DFT results

| crystal | symmetry | case | experiment | theory | remark | result |
|---|---|---|---|---|---|---|
| Fe2InGa3Se8 | C2 | ferromagnetic | - | GGA-PBEsol | - | electronic DOS in a window of about ±0.4 eV centered on the Fermi energy 0.376 states/eV per atom; spin polarization near EF -89.82 %; largest local magnetic moment (spin contribution) 3.073 μ_B |
| VGa12 | Im-3 | - | - | LDA | - | electronic DOS in a window of about ±0.4 eV centered on the Fermi energy 0.472 states/eV per atom; spin polarization near EF -1.65 %; largest local magnetic moment (spin contribution) 0.171 μ_B |
| ZrMn2Zn3 | P4/mmm | - | - | SCAN | - | electronic DOS in a window of about ±0.4 eV centered on the Fermi energy 0.500 states/eV per atom; largest local magnetic moment (spin contribution) 3.930 μ_B |
| MnSe | P63/mmc | spins parallel | - | LDA | - | electronic DOS in a window of about ±0.4 eV centered on the Fermi energy 1.034 states/eV per atom; spin polarization near EF -39.43 %; largest local magnetic moment (spin contribution) 2.780 μ_B |
| MgVO3 | R-3 | no spin | - | LDA | - | electronic DOS in a window of about ±0.4 eV centered on the Fermi energy 0.775 states/eV per atom |
| MnPd3Ni12 | P4/mmm | - | - | HISS | - | electronic DOS in a window of about ±0.4 eV centered on the Fermi energy 0.237 states/eV per atom; spin polarization near EF -12.45 %; largest local magnetic moment (spin contribution) 4.307 μ_B |
| Ni2Pd2Au3In2 | P-1 | P-1 order with 57% unlike pairs | - | HSE | - | electronic DOS in a window of about ±0.4 eV centered on the Fermi energy 0.304 states/eV per atom |
| NbNi2Al8 | Immm | +4.5% biaxial strain parallel to (100) | - | r²SCAN | doubtful: the average over energy may be far from the value at the Fermi level itself, and can even change the other way | electronic DOS in a window of about ±0.4 eV centered on the Fermi energy 0.300 states/eV per atom |
| ordered Hf0.5Zr0.5Co2 | P-3m1 | - | - | GGA-PBEsol | - | electronic DOS in a window of about ±0.4 eV centered on the Fermi energy 1.257 states/eV per atom; spin polarization near EF -17.11 %; largest local magnetic moment (spin contribution) 0.667 μ_B |
| Sc2Hf6AsP3 | Amm2 | - | - | WC | - | electronic DOS in a window of about ±0.4 eV centered on the Fermi energy 0.633 states/eV per atom |
| Mo3VSe8 | Pmm2 | - | - | HSE | - | electronic DOS in a window of about ±0.4 eV centered on the Fermi energy 0.225 states/eV per atom |
| In3Ga5N5As3 | Pmm2 | - | - | MVS | - | electronic DOS in a window of about ±0.4 eV centered on the Fermi energy 0.056 states/eV per atom |
| HfZr2NbTe8 | P2/m | - | - | HSE06+D3(BJ) | - | electronic DOS in a window of about ±0.4 eV centered on the Fermi energy 0.348 states/eV per atom |
| SrWO3 | Pm-3m | - | - | GGA-PBEsol | - | electronic DOS in a window of about ±0.4 eV centered on the Fermi energy 0.328 states/eV per atom |
| Fe3Ir2PdNi6 | Pmm2 | on the lattice of Fe3Co2PdNi6 | - | r²SCAN | - | electronic DOS in a window of about ±0.4 eV centered on the Fermi energy 0.681 states/eV per atom; spin polarization near EF -28.02 %; largest local magnetic moment (spin contribution) 3.125 μ_B |
| La2YMn4Sn4 | Immm | pressure: 4 GPa | - | HISS | not the ground state | electronic DOS in a window of about ±0.4 eV centered on the Fermi energy 0.452 states/eV per atom; spin polarization near EF -53.44 %; largest local magnetic moment (spin contribution) 4.465 μ_B |
| Nb2MoAl7Co | Cm | - | - | r²SCAN+rVV10 | - | electronic DOS in a window of about ±0.4 eV centered on the Fermi energy 0.397 states/eV per atom |
| UPd2Si2 | I4/mmm | - | ordered moment 2.2 μB (for U, give or take 0.1, at 5 K, by neutron diffraction, on a single crystal) | r²SCAN-L | - | electronic DOS in a window of about ±0.4 eV centered on the Fermi energy 0.964 states/eV per atom; largest local magnetic moment (spin contribution) 2.348 μ_B |
| Sb2CrO2S3 | I4/mmm | ferromagnetic (110) sheets with alternating magnetization | - | GGA-PBEsol | - | electronic DOS in a window of about ±0.4 eV centered on the Fermi energy 0.481 states/eV per atom; largest local magnetic moment (spin contribution) 2.567 μ_B; energy referenced to the state obtained from a ferromagnetic (FM) initial guess -17.86 meV per Cr atom |
| Hf3Ta2WN6 | P3m1 | +3% strain applied along the [11-20] axis | - | r²SCAN | - | electronic DOS in a window of about ±0.4 eV centered on the Fermi energy 0.323 states/eV per atom; E(ε) − E(0) 13.60 meV per atom; uniaxial normal stress (compression negative) 13.61 GPa |
| TaW3Se8 | Imm2 | +0.5% strain applied along the [100] axis | - | GFN1-xTB (tight binding) | - | electronic DOS in a window of about ±0.4 eV centered on the Fermi energy 0.349 states/eV per atom; E(ε) − E(0) 0.236 meV per atom; uniaxial normal stress (compression negative) 0.814 GPa |
| Y6AgIn5 | Cmmm | - | - | GGA-PBEsol | - | electronic DOS in a window of about ±0.4 eV centered on the Fermi energy 0.660 states/eV per atom |
| FePt5 | P4/mmm | two-up, one-down spin sequence | - | r²SCAN | - | electronic DOS in a window of about ±0.4 eV centered on the Fermi energy 1.098 states/eV per atom; spin polarization near EF -3.24 %; largest local magnetic moment (spin contribution) 3.345 μ_B; energy relative to the FM-initialized state 98.51 meV per Fe atom |
| VCrGaC | P3m1 | P3m1 order with 33% unlike pairs | - | HSE | - | electronic DOS in a window of about ±0.4 eV centered on the Fermi energy 0.424 states/eV per atom |